Calculated properties

At the MACE-MPA-0 (machine-learned potential) level, InGaB2N4 [P3m1] shows a volume of 9 Å³/atom. According to rVV10, C3H7NO2Se [P212121] has a volume of 10 Å³/atom. At the r²SCAN level, BiSnAu2In [C2/m] shows a volume of 25 Å³/atom. When unstrained Pt (Fm-3m) is measured, the volume is 15.08 Å³/atom (diffraction). According to r²SCAN, Pt [Fm-3m] (-1.2% uniaxial strain along [001]) has a volume of 15 Å³/atom. According to r²SCAN, ZnAg2Ba2O2Te2 [I4/mmm] has a volume of 22 Å³/atom. At the OFR2 level, HfLiNaF6 [P312] shows a volume of 12 Å³/atom. According to HSE06, Cs3H2F [I4/mmm] has a volume of 31 Å³/atom. At the MACE-MPA-0 (machine-learned potential) level, Mo2Ti2C3 [R3m] shows a volume of 11 Å³/atom. According to PET-OMat-S (machine-learned potential), Fe3NiO6 [Cmmm] (uniaxial strain ε = -3% along [001]) has a volume of 11 Å³/atom. At the MACE-MPA-0 (machine-learned potential) level, ScZn2LiO4 [Aem2] shows a volume of 12 Å³/atom. As measured, C22H19NOSe (P1) has a volume of 10.32 Å³/atom (100 K, diffraction). At the r2SCAN+D3(BJ) level, C22H19NOSe [P1] shows a volume of 10 Å³/atom. At the PBEsol level, Sn2PTeSe3 [C2] shows a volume of 27 Å³/atom.